Simulation summary

## TaNb2ReS8 (space group P-6m2)
r2SCAN+D3(BJ) results
heat of formation: -1.06 eV per atom

## AlNi2Ca2 (space group Immm)
BEEF-vdW results
mean atomic volume: 20.2 A^3/atom

## CuCo3Mo3 (space group R3m), pressurized to 16 GPa
DFT (PBEsol) results
mean atomic volume: 12.0 A^3/atom

## Zn7S5Se2 (space group R-3m), pressurized to 4 GPa
DFT (PBEsol) results
calculated VBM–CBM gap: 0.00 eV

## Se (space group C2221), +1% [100] uniaxial strain
GW (G₀W₀@PBE) results
calculated direct band gap: 1.973 eV
measured: unstrained Se (P3221): smallest direct gap = 1.95 eV (at an unstated temperature)

## Ir3ZrY2 (space group P4/mmm), +1% (001) biaxial strain
DFT (PBEsol) results
mean atomic volume: 18.9 A^3/atom

## Hg2SiTe4 (space group P1)
DFT (PBEsol) results
crystallographic density Dx: 6.731 g/cm³
mean nearest-neighbour distance: 2.621 Å
a-axis length: 7.265 Å
lattice parameter b: 7.350 Å
length of lattice vector c: 9.027 Å

## ordered Al0.5Ga0.5Te (space group Cm)
TASK results
calculated VBM–CBM gap: 1.78 eV

## AlB3N4 (space group Cm)
rev-vdW-DF2 results
mean atomic volume: 8.5 A^3/atom

## CrTlIO6 (space group C2), up-up-down spin configuration
DFT (r2SCAN) results
maximum local spin moment: 2.028 μ_B
ΔE relative to the FM-initialised state: -5.489 meV per Cr atom

## Mn2O3 (space group R-3), (0001) plane strained biaxially by -3%, remaining dimensions unchanged
SevenNet-l3i5 (machine-learned potential) results
remark: doubtful
softest optical mode frequency at q = 0 (negative if unstable): 27.17 cm-1

## VMnSe3 (space group P21/m), (001) plane strained biaxially by +2.25%, remaining dimensions unchanged
HSE12s results
magnetic moment: 0.00 μB/atom

## Ag2LaSbTe3S (space group Pm), on the lattice of Na2LaSbTe3S
GW (G₀W₀@r2SCAN) results
calculated VBM–CBM gap: 0.98 eV

## NiPt2Ta (space group I4/mmm)
DFT (r2SCAN) results
speed of sound (longitudinal, polycrystalline): 4.921 km/s
transverse wave speed cT in a polycrystalline solid: 2.592 km/s
ΘD (elastic): 354.0 K

## Pb3GeO (space group Pm-3m)
DFT (PBEsol) results
bulk modulus: 63 GPa

## GeSe (space group P63/mmc), pressurized to 2 GPa
RPA@r2SCAN results
enthalpy relative to the rock-salt phase: 84.16 meV per atom